At the PET-OMat-S (machine-learned potential) level, AgAl (P-6m2, no. 187) (ε_biax = -0.8% in the (0001) plane) shows a V/N of 16.7 A^3/atom. When unstrained AgAl (R-3m) is measured, the volume is 17.18 Å³/atom (diffraction).